Calculated properties

Within r2SCAN, Rh₃Ni₄ [C2/m, monoclinic] is found to have a V/N of 12.0 Å^3/atom. Sc₈Fe₃RuPd₄ [I4/mmm, tetragonal] (-0.5% [001] uniaxial strain) was studied in PBEsol, where its DOS within ~0.4 eV of EF equals 0.457 states/eV per atom, its strain energy Es equals 0.230 meV per atom and its stress along the uniaxial loading direction (positive for tension) equals -0.864 GPa. InGaAs₂ [P3m1, trigonal] was studied in HSE06, where its E_form equals -0.38 eV/atom. Within LDA, K2Mg2SbBi [P4mm] is found to have a lowest ω_opt(Γ) (< 0 if imaginary) of 65.44 cm-1. Pt2PdNi3 [P3m1] was studied in PBEsol, where its DOS within ~0.2 eV of EF equals 1.585 states/eV per atom, its spin polarization around the Fermi energy equals -65.22 %, its G_VRH equals 94.71 GPa, its aggregate Young's modulus Y (VRH) equals 250.7 GPa, its elastic stiffness c11 equals 395.5 GPa and its elastic stiffness c12 equals 178.3 GPa. Sc₂FeAl₄Ge₂ [I4/mmm, tetragonal] was studied in HSE06, where its V/N equals 16.9 Å^3/atom. Na2MgHgF6 [R3] (R3 order with 50% unlike pairs) was studied in HSE06, where its E_form equals -2.69 eV/atom. Zn₄SSe₂Te [Pmm2, orthorhombic] (P = 1 GPa) was studied in LDA, where its computed minimum direct band gap equals 1.054 eV. Fe₂BiNbO₆ [R3, rhombohedral] was studied in r²SCAN+rVV10, where its crystallographic density Dx equals 7.147 g/cm^3, its average nearest-neighbour interatomic distance equals 2.035 angstrom, its cell parameter a equals 5.484 angstrom, its unit-cell edge length c equals 13.64 angstrom and its mean distance between the iron site and the 3 closest atoms equals 2.076 angstrom. GaSe₂ [P1, triclinic] was studied in r2SCAN, where its computed minimum direct band gap equals 1.041 eV. CdSbSe2Cl [C2/m] was studied in PBEsol (remark: doubtful), where its hole effective mass (harmonic mean over directions) equals 0.866 m₀. SrCaAgMg [Cm, monoclinic] was studied in PBEsol, where its E_form equals -0.15 eV/atom. Within HSE06, NaAu₃ZrTe₄ [P4̄2m, tetragonal] (-3.6% biaxial strain in (100), no Poisson relaxation) is found to have an average electron effective mass of 0.65 m₀. Within r2SCAN, CdZnSnO₄ [Pmma, orthorhombic] (-2% [001] uniaxial strain) is found to have a cell parameter a of 6.235 angstrom, a b lattice parameter of 3.283 angstrom, a unit-cell edge length c of 8.788 angstrom, a crystallographic density Dx of 6.657 g/cm^3, an average nearest-neighbour interatomic distance of 2.031 angstrom and a shortest center-to-vertex distance in the Sn coordination polyhedron of 1.972 angstrom. As measured, unstrained CrB2 (hexagonal C32 (AlB2-type), P6/mmm) has an ordered moment of 0.5 μB (single crystal, for Cr, neutron scattering). AlB2-type chromium diboride [P6/mmm, hexagonal] (under biaxial strain of +2% in the (0001) plane) was studied in PBEsol, where its DOS within ~0.2 eV of EF equals 0.842 states/eV per atom, its mean carrier speed at the Fermi energy equals 2.805 10⁵ m/s, its spin polarization around the Fermi energy equals 37.23 %, its largest local spin magnetic moment μ_spin equals 0.276 μ_B, its strain energy Es equals 6.040 meV per atom and its average in-plane stress (tensile positive) equals 8.462 GPa. RbAlSbH [P6₃mc, hexagonal] was studied in HSEsol, where its average electron effective mass equals 0.36 m₀. Within vdW-DF-cx, Sr₂TeBr₂ [R3̄m, rhombohedral] is found to have an average electron effective mass of 0.51 m₀. Within HSE06, SrCu₃InTe₄ [Ama2, orthorhombic] is found to have a computed band gap of 1.50 eV. Within TASK, Pd2CoSn4 [C2/m] is found to have a DOS within ~0.2 eV of EF of 0.417 states/eV per atom. Within r2SCAN, ScTi₃Co₈ [R3m, rhombohedral] is found to have a crystallographic density Dx of 7.528 g/cm^3, an average nearest-neighbour interatomic distance of 2.456 angstrom, a cell parameter a of 4.685 angstrom, a unit-cell edge length c of 22.98 angstrom and a mean distance between the titanium site and the 16 closest atoms of 2.772 angstrom. Sr₂AuCuP₂ [P6̄m2, hexagonal] was studied in HSE06 (remark: doubtful), where its computed band gap equals 0.31 eV. CdMoF₆ [R3̄, rhombohedral] (under biaxial strain of -1.6% in the (0001) plane) was studied in PBEsol, where its magnetic moment per atom equals 0.25 μ_B/atom. KHI₂ [R3̄m, rhombohedral] was studied in BEEF-vdW, where its V/N equals 47.7 Å^3/atom. AuAgSn4 [P4/mmm] was studied in PBEsol, where its DOS within ~0.4 eV of EF equals 0.500 states/eV per atom and its energy relative to the Imma phase equals 3.21 meV per atom. Within PBEsol, Ru₆Cu₂IrCo₆ [Cm, monoclinic] (remark: not the ground state; doubtful: two programs disagree under PBEsol) is found to have a magnetic moment per atom of 0.44 μ_B/atom. Within HSE06, Rb₂PdO₂ [Immm, orthorhombic] is found to have a computed minimum direct band gap of 3.270 eV. SrLu₂HfO₆ [R3̄, rhombohedral] was studied in HSE06, where its cell parameter a equals 5.871 angstrom, its unit-cell edge length c equals 15.05 angstrom, its crystallographic density Dx equals 7.898 g/cm^3, its average nearest-neighbour interatomic distance equals 2.150 angstrom, its shortest center-to-vertex distance in the Sr coordination polyhedron equals 2.513 angstrom and its first-shell Sr bond distance (max.) equals 2.513 angstrom. Within MACE-MPA-0 (machine-learned potential), Mn3GaVSe8 [R3m] (+1% biaxial strain in the (0001) plane) is found to have a V/N of 21.8 Å^3/atom. Within PBEsol, Sc5IrIn4 [P4/mmm] is found to have a DOS within ~0.2 eV of EF of 0.835 states/eV per atom. Within SOGGA, Co₃Rh₃Pt₂ [Pmm2, orthorhombic] (at the lattice parameters of Fe₃Co₃Pt₂) is found to have a DOS within ~0.2 eV of EF of 1.204 states/eV per atom, a spin polarization around the Fermi energy of -6.00 % and a largest local spin magnetic moment μ_spin of 1.825 μ_B. PdRu₆Sn₄ [P3m1, trigonal] (P = 3 GPa) was studied in PBEsol, where its magnetic moment per atom equals 0.09 μ_B/atom. Ti6RuTeSe [P-62m] was studied in MS-B86bl, where its DOS within ~0.4 eV of EF equals 0.836 states/eV per atom.